Within DFT (r2SCAN), rhombohedral Cd2Pb3Se5 in R-3m, rhombohedral is found to have a unit-cell edge length a of 4.222 Å, a cell parameter along the c axis of 51.94 Å, a density of 7.711 g/cm3 and a mean distance to the closest neighbouring atom of 2.970 Å.
In3Al2P3As2 in R3m (-2.4% biaxial strain in the (0001) plane) was studied in hybrid DFT (HSE06), where its unit-cell edge length a equals 4.011 Å, its cell parameter along the c axis equals 51.05 Å, its density equals 4.490 g/cm3, its mean distance to the closest neighbouring atom equals 2.461 Å, its smallest first-neighbour distance of arsenic equals 2.457 Å and its maximum distance from As to its first-shell neighbors equals 2.615 Å.
monoclinic C3H3BrN2O3 in P21/m, monoclinic (-0.5% isotropic strain within the (100) plane) was studied in HSE06+D3, where its unit-cell edge length a equals 6.860 Å, its b equals 6.356 Å, its cell parameter along the c axis equals 7.000 Å, its density equals 2.214 g/cm3, its mean distance to the closest neighbouring atom equals 1.270 Å and its smallest first-neighbour distance of oxygen equals 1.221 Å.
Within DFT (PBEsol), orthorhombic Ni5PdFe2 in Pbam, orthorhombic (+0.5% isotropic strain within the (001) plane) is found to have a unit-cell edge length a of 5.068 Å, a b of 10.12 Å, a cell parameter along the c axis of 3.512 Å, a density of 9.432 g/cm3, a mean distance to the closest neighbouring atom of 2.457 Å and a smallest first-neighbour distance of iron of 2.435 Å.
orthorhombic AlCuAgPt in Pmmm, orthorhombic (+0.8% isotropic strain within the (001) plane) was studied in DFT (r2SCAN), where its unit-cell edge length a equals 3.582 Å, its b equals 3.930 Å, its cell parameter along the c axis equals 4.119 Å, its density equals 11.27 g/cm3, its mean distance to the closest neighbouring atom equals 2.659 Å and its smallest first-neighbour distance of silver equals 2.659 Å.
Within DFT (PBEsol), VMnGaC in P-3m1 is found to have a unit-cell edge length a of 2.885 Å, a cell parameter along the c axis of 12.50 Å, a density of 6.917 g/cm3 and a mean distance to the closest neighbouring atom of 2.137 Å.
tetragonal Zn2Rh4HfMg in P4/mmm, tetragonal (67% unlike-species pairs, P4/mmm ordering) was studied in DFT (r2SCAN), where its unit-cell edge length a equals 4.300 Å, its cell parameter along the c axis equals 6.257 Å, its density equals 10.70 g/cm3 and its mean distance to the closest neighbouring atom equals 2.652 Å.
Within DFT (PBEsol), D03 Fe3Ga in Fm-3m is found to have a unit-cell edge length a of 5.666 Å, a density of 8.663 g/cm3 and a mean distance to the closest neighbouring atom of 2.454 Å. Experimentally, it has a = 5.812 Å.
monoclinic LiO8 in Cm, monoclinic was studied in DFT (r2SCAN), where its unit-cell edge length a equals 7.893 Å, its b equals 5.928 Å, its cell parameter along the c axis equals 4.929 Å, its density equals 2.442 g/cm3, its mean distance to the closest neighbouring atom equals 1.329 Å and its conventional unit-cell parameter β equals 127.3 degrees.
Within DFT (r2SCAN), trigonal HgSiSe in P3m1, trigonal (under an applied pressure of 1 GPa) is found to have a unit-cell edge length a of 3.687 Å, a density of 7.511 g/cm3 and a mean distance to the closest neighbouring atom of 2.644 Å.
Within hybrid DFT (HSE06), rhombohedral Al6BAs7 in R3m, rhombohedral is found to have a unit-cell edge length a of 3.930 Å, a cell parameter along the c axis of 67.78 Å, a density of 3.831 g/cm3, a mean distance to the closest neighbouring atom of 2.371 Å, a smallest first-neighbour distance of aluminum of 2.426 Å and a maximum distance from Al to its first-shell neighbors of 2.464 Å.
Within DFT (r2SCAN), orthorhombic Ru3WZr2Si3 in Amm2, orthorhombic (+1.5% isotropic strain within the (001) plane) is found to have a unit-cell edge length a of 3.789 Å, a b of 11.14 Å, a cell parameter along the c axis of 6.578 Å, a density of 9.016 g/cm3, a mean distance to the closest neighbouring atom of 2.531 Å and a smallest first-neighbour distance of silicon of 2.421 Å.
Within hybrid DFT (HSE06), alpha-quartz germanium dioxide in P3121, trigonal (-3% [0001] uniaxial strain) is found to have a unit-cell edge length a of 5.108 Å, a cell parameter along the c axis of 5.524 Å, a density of 4.176 g/cm3, a mean distance to the closest neighbouring atom of 1.734 Å, a smallest first-neighbour distance of oxygen of 1.734 Å and a maximum distance from O to its first-shell neighbors of 1.739 Å. Experimentally, unstrained GeO2 (low-quartz structure, hexagonal, P3121) has a = 4.97, c = 5.65 Å. Experimentally, unstrained GeO2 (trigonal, C8 type, P3121) has a density of 4.23 g/cm³.
Within DFT (r2SCAN), NiCo6Ag in P4/mmm (at 3 GPa) is found to have a unit-cell edge length a of 3.600 Å, a cell parameter along the c axis of 7.084 Å, a density of 9.409 g/cm3, a mean distance to the closest neighbouring atom of 2.473 Å, a smallest first-neighbour distance of silver of 2.546 Å and a maximum distance from Ag to its first-shell neighbors of 2.604 Å.
Within DFT (r2SCAN), V6C3N in R3 is found to have a unit-cell edge length a of 5.031 Å, a cell parameter along the c axis of 13.81 Å, a density of 5.854 g/cm3 and a mean distance to the closest neighbouring atom of 1.981 Å.
B19 MoRh in Pmma (+1.2% uniaxial strain along [100]) was studied in DFT (r2SCAN), where its unit-cell edge length a equals 4.461 Å, its b equals 2.731 Å, its cell parameter along the c axis equals 4.798 Å, its density equals 11.30 g/cm3, its mean distance to the closest neighbouring atom equals 2.719 Å and its smallest first-neighbour distance of molybdenum equals 2.719 Å.
Within DFT (r2SCAN), orthorhombic yttrium chromite (YCrO3) in Pnma, orthorhombic (remark: not the ground state) is found to have a unit-cell edge length a of 5.548 Å, a b of 7.552 Å, a cell parameter along the c axis of 5.246 Å, a density of 5.708 g/cm3, a mean distance to the closest neighbouring atom of 2.037 Å and a smallest first-neighbour distance of yttrium of 2.230 Å. As measured, it has a = 5.521, b = 7.532, c = 5.24 Å (powder XRD structure refinement, on the paper's own axes) and a density of 5.746 g/cm³ (perovskite, from unit-cell volume).
Ca2AuCu4As3 in P-4m2 (-1.2% biaxial strain in the (001) plane) was studied in DFT (r2SCAN), where its unit-cell edge length a equals 4.097 Å, its cell parameter along the c axis equals 10.45 Å, its density equals 7.161 g/cm3, its mean distance to the closest neighbouring atom equals 2.556 Å, its smallest first-neighbour distance of copper equals 2.324 Å and its maximum distance from Cu to its first-shell neighbors equals 2.537 Å.
Within DFT (r2SCAN), monoclinic In6N2P3Sb in Pm, monoclinic (+1% isotropic strain within the (010) plane) is found to have a unit-cell edge length a of 5.744 Å, a b of 3.950 Å, a cell parameter along the c axis of 12.38 Å, a density of 5.509 g/cm3, a mean distance to the closest neighbouring atom of 2.374 Å and a smallest first-neighbour distance of antimony of 2.766 Å.
orthorhombic CrZrSi4C6 in Pmm2, orthorhombic (-1% [001] uniaxial strain) was studied in DFT (r2SCAN), where its unit-cell edge length a equals 3.168 Å, its b equals 3.177 Å, its cell parameter along the c axis equals 13.56 Å, its density equals 3.987 g/cm3, its mean distance to the closest neighbouring atom equals 1.921 Å and its smallest first-neighbour distance of chromium equals 1.908 Å.
WAu4 in I4/m was studied in DFT (r2SCAN), where its unit-cell edge length a equals 6.390 Å, its cell parameter along the c axis equals 4.173 Å, its density equals 18.94 g/cm3, its mean distance to the closest neighbouring atom equals 2.832 Å, its smallest first-neighbour distance of tungsten equals 2.836 Å and its maximum distance from W to its first-shell neighbors equals 2.892 Å.
ZrCoSi in Pnma (+3% biaxial strain in the (100) plane) was studied in DFT (r2SCAN), where its unit-cell edge length a equals 6.334 Å, its b equals 3.961 Å, its cell parameter along the c axis equals 7.286 Å, its density equals 6.476 g/cm3, its mean distance to the closest neighbouring atom equals 2.465 Å and its smallest first-neighbour distance of cobalt equals 2.307 Å.
tetragonal MgAuPd2 in P42/mmc, tetragonal (+1% [110] uniaxial strain) was studied in DFT (r2SCAN), where its unit-cell edge length a equals 6.519 Å, its cell parameter along the c axis equals 6.020 Å, its density equals 11.27 g/cm3, its mean distance to the closest neighbouring atom equals 2.719 Å, its smallest first-neighbour distance of palladium equals 2.685 Å and its maximum distance from Pd to its first-shell neighbors equals 3.362 Å.
tetragonal yttrium disilicide (+3.6% isotropic strain within the (001) plane) was studied in DFT (r2SCAN), where its unit-cell edge length a equals 4.120 Å, its cell parameter along the c axis equals 13.66 Å, its density equals 4.155 g/cm3, its mean distance to the closest neighbouring atom equals 2.564 Å, its smallest first-neighbour distance of silicon equals 2.318 Å and its maximum distance from Si to its first-shell neighbors equals 2.334 Å. Measurements on unstrained YSi2 (alpha-ThSi2 type, I41/amd) find a = 4.04, c = 13.42 Å. Measurements on unstrained YSi2 (tetragonal, I41/amd) find a density of 4.39 g/cm³ (theoretical density).